compound	symmetry	system	lab value	method	remark	result
TaNb2C3	P-3m1	(10-10) surface plane, film thickness 5.4 Å	-	r2SCAN+rVV10	doubtful: it includes the strain energy of another functional's geometry	surface formation energy 3.58 J m-2
β-InSe	P63/mmc	2D sheet, 2 layers thick	InSe (layered, R3m): electron affinity = 4.45 eV (few layers)	PBE+D3(BJ)	-	electron affinity χ 4.55 eV
TaW2	Fmmm	biaxially strained by -1.2% in the (001) plane ({110} in cubic notation)	-	PBE	-	density of states within about 0.4 eV of the Fermi energy 0.490 states/eV per atom
Li2ZnSi3	Cm	In substituting for Si (next to 3 Li and 4 Si), 1 in 12	-	PET-OMAD-S (machine-learned potential)	-	substitution energy 0.01 eV
TiWV2Ge8	C222	-	-	MACE-MPA-0 (machine-learned potential)	-	modulus of rigidity (Hill average) 102.4 GPa; Hill-averaged Young's modulus 251.1 GPa; highest zone-center phonon frequency of the computed cell 295.7 1/cm; mixing energy relative to TiVGe4 and WVGe4 in the F222 structure -3.913 meV atom⁻¹; Poisson's ratio (Hill) 0.225; isotropic aggregate VP 5.883 km/s
hexagonal CdTe	-	(11-20) surface plane, film thickness 13.8 Å	CdTe (zinc blende, F-43m): electron affinity = 4.3 eV	LDA	-	electron affinity χ 4.33 eV
rutile IrO2	-	Fe_Ir defect, 1 out of 8	-	PBE	-	cell length a 4.514 Å; cell length c 3.147 Å; average distance from the impurity site to the 6 nearest atoms 1.932 Å; volumetric strain based on volume per atom -2.121 %
Hf3Sb2S3	P-62m	(10-10) surface plane, film thickness 18.7 Å	-	PET-MAD-S 1.6 (machine-learned potential)	-	surface formation energy 1.26 J m-2
hcp Sc	P63/mmc	-	-	LDA	-	density of states within about 0.4 eV of the Fermi energy 1.639 states/eV per atom
Li2RhPtGa4	R-3m	(10-10) surface plane, film thickness 5.0 Å	-	r2SCAN	-	surface formation energy 1.02 J m-2
C54 TiGe2	Fddd	(001) surface plane, film thickness 10.9 Å	-	rev-vdW-DF2	doubtful: it includes the strain energy of another functional's geometry	surface formation energy 1.75 J m-2
Ti4FeCo5Ga2	Amm2	-	-	LDA	-	density of states within about 0.4 eV of the Fermi energy 1.269 states/eV per atom; spin polarization around the Fermi energy -9.12 %; largest atomic spin magnetic moment 1.436 μB
WMoN2	P3m1	-	-	LDA	-	mean atomic volume 9.7 Å^3/atom
CdZnTe2	P3m1	(11-20) surface plane, film thickness 6.6 Å	-	r2SCAN	-	surface formation energy 0.25 J m-2
PbZnS2	Cm	(010) surface, 7.5 Å film	-	PBE	doubtful: the cells may differ in a second way, such as a distortion that only some of them made, so their differences needn't come from the stated change	electron affinity χ 3.11 eV
PtSeTe	P3m1	Al_Pt defect, 1 out of 9	-	PET-OMat-S (machine-learned potential)	doubtful: it includes the strain energy of another functional's geometry	substitution energy 0.03 eV
NiGa2S4	-	In_Ga defect in a sheet, 1 out of 8	-	PBE	not the ground state	electron affinity χ 4.35 eV
Sr2Co2O5	P4/mmm	V_Co⁰ defect (14-fold site), 36-atom simulation cell	-	PBE	-	total magnetic moment per cell 20.12 μB; largest atomic spin magnetic moment 2.313 μB
Li2CdSnGe2	R3m	(11-20) surface plane, film thickness 8.9 Å	-	PBEsol	-	density of states within about 0.2 eV of the Fermi energy 0.216 states/eV per atom
InAl2N3	P3m1	V_Al⁰ defect (site 3 of 4), 48-atom simulation cell	-	HSE06	doubtful: the moment doesn't fit the electron count, so bands are partly filled on this k-mesh	calculated maximum bandgap in the neighbourhood of the Fermi energy 1.679 eV; calculated energy gap between occupied and unoccupied states 0.000 eV; total magnetic moment per cell 2.006 μB; largest atomic spin magnetic moment 0.459 μB
InGa2N3	P3m1	V_In⁰ defect (site 2 of 2), 36-atom simulation cell	-	PBEsol	doubtful: the moment doesn't fit the electron count, so bands are partly filled on this k-mesh	total magnetic moment per cell 2.75 μB; largest atomic spin magnetic moment 0.515 μB
Si3CSn2	Imm2	(010) surface plane, film thickness 17.7 Å	-	PBEsol	-	avg. NN distance rNN 2.223 Å; vertical distance between the film's topmost and bottommost nuclei 16.18 Å; minimum interatomic distance 2.057 Å
B2 RhAl	Pm-3m	(110) surface, 17.0 Å film	-	PBE	-	E_vac − EF 4.90 eV
NiCrO4	C2/m	2D sheet, 1L nanosheet	-	LDA	-	density of states within about 0.2 eV of the Fermi energy 0.595 states/eV per atom; spin polarization around the Fermi energy 39.42 %; largest atomic spin magnetic moment 1.414 μB